DFT results

optB88-vdW gives rock-salt zirconium nitride in #225 (remark: without LO-TO splitting) a highest optical phonon frequency at Γ of 474 cm^-1.
EAM (force field) gives hexagonal AgAl in #187 ((0001) plane strained biaxially by +2.4%, remaining dimensions unchanged) (remark: doubtful: it relaxed to a cell whose proportions differ from the given one's by over 8%; without LO-TO splitting) a highest optical phonon frequency at Γ of 223 cm^-1.
RPBE predicts that a sheet of TiS2 (on the lattice of TiSe2) (remark: without LO-TO splitting) has a highest optical phonon frequency at Γ of 332 cm^-1.
DFT (PBE) gives LaTaO4 in P-4m2 (remark: without LO-TO splitting) a highest optical phonon frequency at Γ of 634 cm^-1. In experiments on LaTaO4 (P21/c), the highest zone-centre phonon is 832 cm⁻¹ (polycrystal, 97.5% dense, infrared reflectivity fit).
DFT (PBEsol) predicts that In₂GaAlS₆ in No. 187 (at 4 GPa) (remark: without LO-TO splitting) has a highest optical phonon frequency at Γ of 476 cm^-1.
MACE-MPA-0 (machine-learned potential) predicts that hexagonal La$_{2}$N$_{2}$S$_{2}$Zr in #187 (remark: without LO-TO splitting) has a highest optical phonon frequency at Γ of 316 cm^-1.
PET-OMat-S (machine-learned potential) gives rhombohedral C$_{2}$HfN$_{3}$Zr$_{4}$ in #166 (remark: without LO-TO splitting) a highest optical phonon frequency at Γ of 583 cm^-1.
PET-MAD-S 1.6 (machine-learned potential) predicts that orthorhombic Ge$_{8}$Si$_{5}$Ta$_{3}$ in #25 (remark: without LO-TO splitting) has a highest optical phonon frequency at Γ of 398 cm^-1.
MACE-MPA-0 (machine-learned potential) predicts that inverse Heusler Mn2CoAl in F-43m (+0.8% biaxial strain in the (001) plane) (remark: without LO-TO splitting) has a highest optical phonon frequency at Γ of 274 cm^-1.
PBE+D3(BJ) predicts that monoclinic zirconium tetrachloride in #13 (under uniaxial strain of +1.2% in the [100] direction) (remark: without LO-TO splitting) has a highest optical phonon frequency at Γ of 396 cm^-1.
DFT (PBEsol) gives monoclinic GeN$_{4}$Si$_{2}$ in #11 (+2% [010] uniaxial strain, lateral dimensions fixed) (remark: without LO-TO splitting) a highest optical phonon frequency at Γ of 989 cm^-1.
GFN1-xTB (tight binding) predicts that orthorhombic Co$_{3}$PtSi$_{8}$ in #47 (remark: without LO-TO splitting) has a highest optical phonon frequency at Γ of 404 cm^-1.
DFT (PBE) gives half-Heusler niobium iron antimonide (remark: without LO-TO splitting) a highest optical phonon frequency at Γ of 262 cm^-1.
MACE-MPA-0+D3(BJ) (machine-learned potential) predicts that tetragonal titanium orthosilicate in #109 (remark: without LO-TO splitting) has a highest optical phonon frequency at Γ of 881 cm^-1.
DFT (PBEsol) predicts that tetragonal BrI$_{2}$Na$_{3}$ in #123 (remark: without LO-TO splitting) has a highest optical phonon frequency at Γ of 174 cm^-1.
r2SCAN meta-GGA gives tetragonal GaN$_{6}$Sc$_{5}$ in #123 (in the unit cell of Sc$_{5}$InN$_{6}$) (remark: without LO-TO splitting) a highest optical phonon frequency at Γ of 682 cm^-1.